First-principles data

With HSE06, we obtain for Au2ZnSiS2Se2 (C2) a computed bandgap of 1.51 eV. With r2SCAN, we obtain for SnSe₂ (Fdd2, #43) a computed bandgap of 1.85 eV. When SnSe2 (CdI2 type, P-3m1) is measured, the band gap is 0.97 eV (single crystal, 300 K, indirect, forbidden transitions, optical absorption edge). With GW (G0W0 from r2SCAN), we obtain for RbLiWO4 (I-4) a computed bandgap of 7.15 eV. Calculations on Cs2BaH4 (I4/mmm) with AM05 yield a computed bandgap of 2.37 eV. With SG4, we obtain for scheelite-type ScVO4 (I41/a) (+1.5% biaxial strain in the (001) plane, other dimensions held) a computed bandgap of 2.35 eV. In the lab, unstrained ScVO4 (I41/amd) shows an optical gap of 3.49 eV (77 K, lowest band of the luminescence excitation spectrum). Calculations on AgTlS (Pnma) with r2SCAN yield a computed bandgap of 0.63 eV. Calculations on RuZr₂ (P3̄m1, #164) with WC yield a computed bandgap of 0.00 eV. Calculations on AlGaNAs (R3m, #160) (+2.4% shear strain between [0001] and [11-20]) with HSE06 yield a computed bandgap of 0.00 eV. With r2SCAN, we obtain for BeCa₃N₂O (P4/mmm, #123) a computed bandgap of 1.73 eV. Calculations on ordered Ga₀.₇₅Al₀.₂₅P (P3m1, #156) with HSE06 yield a computed bandgap of 2.20 eV. With DD-r2SCANH, we obtain for PbSrF₆ (Fm3̄m, #225) a computed bandgap of 10.11 eV. Calculations on CdAg₂Se₄ (I4₁/a, #88) (at 4 GPa) with rMS-RPBEl (remark: doubtful: the cell's symmetry or starting geometry may have kept it from a lower structure) yield a computed bandgap of 0.00 eV. Calculations on PtSn₂S₄Se₂ (C2/m, #12) (-0.5% biaxial strain in the (100) plane) with GW (G0W0 from HSE06) yield a computed bandgap of 1.57 eV. Calculations on Cu2ZnSnS2Se2 (Fmm2) with HSE06 yield a computed bandgap of 0.84 eV. Calculations on In₂MgCl₄ (C2/m, #12) with r2SCAN yield a computed bandgap of 2.79 eV. Calculations on NiSc₂Mg₂ (Fmmm, #69) with HISS yield a computed bandgap of 0.00 eV.